{"formula": "BiNi2F9", "sg": "P321, No. 150", "xc": "rSCAN", "net spin moment [μ_B/atom]": 0.17}
{"formula": "LiNbPtZn", "sg": "F-43m, No. 216", "xc": "DFT (PBEsol)", "remark": "doubtful", "orientationally averaged electronic relative permittivity εr,∞": 27.46, "directionally averaged long-wavelength refractive index": 5.240}
{"formula": "Pb2Zn2Se3Te", "sg": "P3m1, No. 156", "xc": "BEEF-vdW", "V/N [Å³ per atom]": 32.9}
{"formula": "Co5CuAl4", "sg": "P4/mmm, No. 123", "case": "fixed Ir5CuAl4 cell", "xc": "PBEsol+SOC", "net spin moment [μ_B/atom]": 0.11}
{"formula": "Rb2LaInTe4", "sg": "P2/m, No. 10", "xc": "DFT (PBEsol)", "V/N [Å³ per atom]": 37.6}
{"formula": "AuCrTe2", "sg": "Cm, No. 8", "case": "fixed AgCrTe2 cell", "xc": "hybrid DFT (HSE06)", "net spin moment [μ_B/atom]": 0.00}
{"formula": "MnCoPd2Ni2", "sg": "P2/m", "xc": "DFT-LDA", "density of states N(E) averaged over approximately EF ± 0.2 eV [states/eV per atom]": 1.341, "spin polarisation in the vicinity of the Fermi level [%]": -15.50, "maximum atom-resolved spin moment [μ_B]": 2.921}
{"formula": "W3Pt", "sg": "Pm-3n, No. 223", "xc": "DFT (PBEsol)", "Hill-averaged Poisson ratio": 0.345, "polycrystalline longitudinal sound velocity [km s⁻¹]": 4.836, "transverse sound velocity vt of the polycrystalline aggregate [km s⁻¹]": 2.350, "Debye temperature from elastic wave velocities [K]": 315.3}
{"formula": "Zr2VAl3", "sg": "R-3m", "case": "no spin", "xc": "DFT-LDA", "density of states N(E) averaged over approximately EF ± 0.4 eV [states/eV per atom]": 0.913, "energy relative to the ferromagnetically initialized configuration [meV per V atom]": 0.00}
{"formula": "CaPt3Si2", "sg": "P6/mmm, No. 191", "xc": "SevenNet-l3i5 (machine-learned potential)", "bulk modulus B [GPa]": 148}
{"formula": "Zr3CP", "sg": "Cmcm, No. 63", "xc": "PET-OMAD-S (machine-learned potential)", "V/N [Å³ per atom]": 16.2}
{"formula": "CClN", "sg": "I4mm, No. 107", "xc": "N12", "orientationally averaged electronic relative permittivity εr,∞": 2.055, "directionally averaged long-wavelength refractive index": 1.433, "double refraction (ne − no)": 0.361}
{"formula": "BaCaPH", "sg": "P63mc, No. 186", "xc": "DFT (PBEsol)", "conduction-band effective mass [mₑ]": 1.74}
{"formula": "Ca4Ni4Si3Ge", "sg": "R3", "xc": "SevenNet-0 (machine-learned potential)", "V/N [Å³ per atom]": 19.6}
{"formula": "CsRbZnFeH6", "sg": "P3m1", "xc": "PET-OMat-S (machine-learned potential)", "remark": "without LO-TO splitting", "top zone-centre optical mode [cm-1]": 1687}
{"formula": "Sr2Zn3GaSn4", "sg": "P-4m2, No. 115", "xc": "PET-MAD-S 1.6 (machine-learned potential)", "c11 [GPa]": 49.02, "c12 [GPa]": 58.33, "c13 [GPa]": 34.88, "c33 [GPa]": 75.69, "c44 [GPa]": 22.69}
{"formula": "Zr2NbMn2", "sg": "Immm, No. 71", "xc": "DFT (PBEsol)", "V/N [Å³ per atom]": 16.7}
{"formula": "Li8Hg", "sg": "I4/mmm, No. 139", "xc": "DFT-LDA", "remark": "doubtful: it includes the strain energy of another functional's geometry", "heat of formation [eV per atom]": -0.16}
{"formula": "Sn3Ge3C2", "sg": "R3m", "xc": "DFT (PBEsol)", "V/N [Å³ per atom]": 18.7}
{"formula": "TlVF6", "sg": "R-3, No. 148", "case": "fixed TlCrF6 cell", "xc": "HISS", "theoretical lowest direct bandgap [eV]": 3.442}
{"formula": "Ti5Ir", "sg": "C2/m", "xc": "hybrid DFT (HSE06)", "heat of formation [eV per atom]": -0.38}
{"formula": "hexagonal zinc telluride", "sg": "P63mc, No. 186", "case": "ε_biax = +3% in the (11-20) plane, all other strains zero", "xc": "DFT (PBEsol)", "conduction-band effective mass [mₑ]": 0.08, "observed": "unstrained ZnTe (F-43m): electron mass = 0.13 m_e"}
{"formula": "C20H20F6O4PS12", "sg": "P-1, No. 2", "case": "under uniaxial strain of +1.5% in the [010] direction", "xc": "HSE06+D3(BJ)", "theoretical band gap [eV]": 0.00}
{"formula": "PbFCl-type ErOCl", "xc": "DFT (PBEsol)", "volumetric mass density [g/cc]": 7.544, "mean nearest-neighbor separation [angstrom]": 2.483, "lattice parameter a [angstrom]": 3.825, "c [angstrom]": 6.582, "average distance from the Er site to its 4 nearest neighbors [angstrom]": 2.222, "observed": "a = 3.88, c = 6.58 Å (α, PbFCl type)"}